Formula	Symmetry	Case	Functional	Remark	Result	experiment
GaAgSSe	-	isolated sheet	r2SCAN+D3(BJ)	doubtful	work function Φ 5.73 eV	-
C14 HfFe2	P63/mmc	at 5 GPa	PBE	-	DOS within ~0.4 eV of EF 0.909 states/eV per atom; spin polarization around the Fermi energy -8.37 %; largest atomic spin magnetic moment 1.714 Bohr magnetons	-
Cu3CoW2Ti2	I4mm	-	MACE-MPA-0 (machine-learned potential)	-	elastic stiffness c44 71.60 GPa	-
InAlN2	Cm	-	PBE	-	calculated band gap 1.82 eV	Al0.5In0.5N (alloy, wurtzite, P63mc): optical gap 2.56 eV (film, sputtered on sapphire, degenerate n-type 10^20-10^21 cm-3, Burstein-Moss shifted)
MnFeAuAl	F-43m	on the lattice of MnFeNiAl	revPBE	-	DOS within ~0.2 eV of EF 0.435 states/eV per atom; Fermi-surface average of vF 4.408 10⁵ m/s; spin polarization around the Fermi energy 26.82 %; largest atomic spin magnetic moment 2.871 Bohr magnetons	-
Zr2WHfS8	C2/m	-	GFN1-xTB (tight binding)	-	bulk modulus B0 24 GPa	-
Mg4SSeTe2	P-42m	-	PBEsol	-	static dielectric constant κ 7.7	-
PdPtSi2	Pmc2_1	+1% biaxial strain in the (001) plane	PBE	-	DOS within ~0.2 eV of EF 0.244 states/eV per atom	-
wurtzite aluminum nitride	P6_3mc	-0.75% biaxial strain in the (0001) plane	r²SCAN	without LO-TO splitting	highest optical phonon frequency at Γ 746 cm^-1	AlN (F-43m): highest zone-centre phonon 646 cm⁻¹ (film, infrared spectroscopic ellipsometry)
GaInBi2O6	P-6m2	-	SevenNet-0 (machine-learned potential)	-	Hill-averaged shear modulus GH 38.07 GPa; isotropic Young's modulus in the Voigt–Reuss–Hill (VRH) scheme 104.6 GPa; elastic stiffness c11 171.2 GPa; elastic stiffness c12 121.5 GPa; elastic stiffness c13 118.7 GPa; elastic stiffness c33 189.6 GPa	-
CrMo3N4	C2/m	-	HSEsol	-	calculated band gap 0.00 eV	-
Al2LuYO6	P-3m1	+2% biaxial strain in the (10-10) plane, other dimensions held	PBEsol	-	directionally averaged hole effective mass (harmonic mean) 1.235 mₑ; strain-induced change in total energy 11.31 meV/atom; mean biaxial stress (tension positive) 7.971 GPa	-
Pb3AsPO8	R3m	at 2 GPa	LDA	doubtful	directionally averaged hole effective mass (harmonic mean) 1.542 mₑ	-
Al2YN3	P3m1	-	LDA	-	frequency of the lowest Γ-point optical mode (negative values denote imaginary frequencies) 80.13 cm^-1	-
VTi4C5	R-3m	-	PBE	-	DOS within ~0.2 eV of EF 0.251 states/eV per atom	-
2H-lead diiodide	-	-	PBE0	-	calculated Eg (direct) 3.539 eV	band gap 2.32 eV (298 K, direct)
IrSrBaO4	I4mm	-	MACE-MPA-0 (machine-learned potential)	-	Hill-averaged shear modulus GH 46.95 GPa; isotropic Young's modulus in the Voigt–Reuss–Hill (VRH) scheme 123.7 GPa; elastic stiffness c11 171.1 GPa; elastic stiffness c12 83.40 GPa; elastic stiffness c13 75.22 GPa; elastic stiffness c33 212.1 GPa	-
MnCdSeTe	Cm	-	SevenNet-l3i5 (machine-learned potential)	-	E_form -0.40 eV atom⁻¹	-
NbHfSr2O6	P4/mmm	-	MACE-MPA-0 (machine-learned potential)	-	elastic stiffness c44 63.30 GPa; ν_VRH 0.282; aggregate compressional wave velocity VP 6.490 km s⁻¹; vt (polycrystal) 3.577 km s⁻¹; θD from the mean sound velocity 493.3 K	-
TiTa2C3	Immm	-1.5% biaxial strain in the (010) plane	SevenNet-0 (machine-learned potential)	-	strain-induced change in total energy 9.989 meV/atom; mean biaxial stress (tension positive) -10.20 GPa	-
Sn3CdPb2Te6	P4/mmm	+1% uniaxial strain along [110]	PBE	-	volume per atom 33.7 Å³ per atom	-
Pd3HgCd3Sn	Pm	-2% biaxial strain in the (100) plane	PBE	-	DOS within ~0.2 eV of EF 0.335 states/eV per atom; mean biaxial stress (tension positive) -2.611 GPa	-
antiperovskite InSc3C	Pm-3m	-	PET-MAD-S 1.6 (machine-learned potential)	without LO-TO splitting	highest optical phonon frequency at Γ 459 cm^-1	-
Sr3NCl3	Pm-3m	-	r²SCAN	-	electron effective mass m* 0.45 mₑ	-
Ti3HfSi2Ge2	Pm	-	PW91	-	DOS within ~0.2 eV of EF 0.306 states/eV per atom	-
FeTi	Pm-3m	+3.6% biaxial strain in the (001) plane, other dimensions held	PBEsol	-	Fermi-surface average of vF 4.000 10⁵ m/s; strain-induced change in total energy 48.89 meV/atom; mean biaxial stress (tension positive) 16.13 GPa	-
HfZr3O8	Pmm2	+1% biaxial strain in the (010) plane	PBE	-	volume per atom 11.6 Å³ per atom	-
SiP (silicon phosphide)	-	isolated sheet	r²SCAN	-	directionally averaged hole effective mass (harmonic mean) 1.643 mₑ	-
LaYO3 (lanthanum yttrium oxide)	P3m1	-	PBEsol	-	a-axis length 3.779 Å; lattice parameter c 5.913 Å; density 6.263 g/cm³; mean distance to the closest neighbouring atom 2.305 Å; minimum first-shell coordination distance d_min of Y 2.196 Å; longest Y bond length in the first coordination shell 2.225 Å	-
Pb4Ni3SrO12	R3	-	PBE+U	-	magnetic moment 0.30 μB/atom	-
RuCoSi2	P4mm	at 6 GPa	PBE	-	dilatation ΔV/V -2.769 %	-
AlGaInSb3	Imm2	-1% uniaxial strain along [001]	PBEsol	-	strain-induced change in total energy 0.450 meV/atom; uniaxial stress σ (positive in tension) -0.464 GPa	-